Calculated properties

compound, symmetry, case, theory, remark, result, expt.
3C-SiC, F-43m, -, PBEsol+D3(BJ), -, V/N 10 Å³ per atom, volume = 10.35 Å³/atom (diffraction)
SnPbF8, -, sheet, HSEsol, -, calculated direct band gap 4.493 eV, -
HfSnSe4, -, "sheet, +1% biaxial strain in its plane", HSEsol, "doubtful: the step to a band edge, which was taken from another method's bands, may not hold here", calculated band-gap energy 0.0 eV, -
PbGe2Te3, "Immm, no. 71", -, r2SCANh, -, calculated band-gap energy 0.9 eV, -
Bi2RuGaO6, "P4/mmm, no. 123", at a pressure of 8 GPa, DFT (PBE), -, density of states within about 0.2 eV of the Fermi energy 0.343 states/eV per atom; spin polarisation near the Fermi level -16.25 %; maximum spin magnetic moment on a single atom 0.558 Bohr magnetons, -
CsAlSeTe, "Fmmm, no. 69", -, DFT (PBEsol), -, calculated band-gap energy 2.0 eV, -
PrCo10Pb3C, "Fmm2, no. 42", -, DFT (PBE), -, cell length a 11.98 Å; b-axis lattice constant 12.04 Å; c 12.23 Å, -
ordered MoSe0.25S1.75, "Cm, no. 8", -, DFT-LDA, -, calculated direct band gap 1.369 eV, -